At the PET-OMat-S (machine-learned potential) level, triclinic Al3In2BN6 [P1, no. 1] shows a V/N of 11 Å³ per atom.
As measured, GaInO3 (P63/mmc) has a volume of 11.42 Å³/atom (diffraction). According to MACE-MPA-0 (machine-learned potential), rhombohedral GaInO3 [R3c, no. 161] has a V/N of 11 Å³ per atom.